Calculated properties

scandium tin sulfide Sc2SnS [R-3m, no. 166] / HSE06 hybrid DFT / calculated VBM–CBM gap: 0.00 eV
InGa5Te3Se3 [Cm], +1% uniaxial strain along [010] / HSE06+D3(BJ) / calculated VBM–CBM gap: 1.52 eV
As [Cmce] / HSEsol / calculated VBM–CBM gap: 0.23 eV [measured: band gap 0.29 eV (quoted from a scanning tunnelling study)]
Ti-Sn compound Ti2Sn [P63/mmc, no. 194] / r2SCAN+D3(BJ) / calculated VBM–CBM gap: 0.00 eV
RbLi2BiBr3Cl3 [P1], -1% biaxial strain in the (100) plane / evGW0@r2SCAN / calculated VBM–CBM gap: 5.96 eV
vanadium iron antimonide VFeSb [P63/mmc, no. 194], uniaxial strain ε = +3% along [1-100] / optB86b-vdW / calculated VBM–CBM gap: 0.00 eV
Ni2CuAl [I4/mmm], +1% biaxial strain in the (001) plane / HSE06 hybrid DFT / calculated VBM–CBM gap: 0.00 eV
Ta-Pt-Ga compound TaPtGa [F-43m, no. 216] / B1WC / calculated VBM–CBM gap: 1.79 eV
LaAu2Si2 [I4/mmm] / WC / calculated VBM–CBM gap: 0.00 eV
Ba3P2Sb2SrZn2 [Pm, no. 6], with the lattice vectors of Ba3SrZn2As2Sb2 / HSE06 hybrid DFT / calculated VBM–CBM gap: 1.11 eV
cadmium mercury fluoride CdHg3F8 [Pm, no. 6] / TM / calculated VBM–CBM gap: 1.29 eV
FeSn2 [P4/mmm] / HSE06 hybrid DFT / calculated VBM–CBM gap: 0.00 eV
Ca-Mn-Bi compound CaMn2Bi2 [P21/m, no. 11] / MS0 (remark: not the ground state) / calculated VBM–CBM gap: 0.00 eV
RbNbSe3 [Cmc21], +2% biaxial strain in the (001) plane / HSE06 hybrid DFT / calculated VBM–CBM gap: 0.57 eV
SrLaPSe [R3m] / DSH / calculated VBM–CBM gap: 1.83 eV
BrCdCl5Fr2Mn [Cm, no. 8] / r2SCAN meta-GGA / calculated VBM–CBM gap: 3.40 eV